crystal	symmetry	case	measured	theory	volume [Å³/atom]
vacancy-ordered double perovskite Cs2PdI6	-	-	-	GGA-PBEsol	38.7
ordered GaP0.125As0.875	Cm	-	-	GFN1-xTB (tight binding)	23.8
Zr4RuPt3Si4	Pm	-	-	GGA-PBE	16.5
rock-salt rubidium chloride	Fm-3m	-	volume = 35.60 Å³/atom (diffraction)	PBE+D4	37.0
Al7P3As2Sb2	R3m	-	-	SevenNet-0 (machine-learned potential)	23.9
Co2PtAl2	I4/mmm	-	-	SevenNet-l3i5 (machine-learned potential)	12.4
Ag2TaNbO6	R3	+4.5% biaxial strain in the (0001) plane	-	MACE-MPA-0 (machine-learned potential)	13.4
Hf3CN2	P6322	-	-	PET-MAD-S 1.6 (machine-learned potential)	11.9
rock-salt SnTe	Fm-3m	-	volume = 31.11 Å³/atom (diffraction)	CHGNet 0.3.0 (machine-learned potential)	33.0
scandium aluminate	C2/m	biaxial ε∥ = +1.5%, (001) plane	unstrained ScAlO3 (Pnma): volume = 9.30 Å³/atom (293 K, diffraction)	PET-OMat-S (machine-learned potential)	10.9
chalcopyrite CuGaTe2	I-42d	-	-	PW91	28.6
zinc silicon phosphide	P3m1	-	-	PET-MAD-S 1.6 (machine-learned potential)	19.1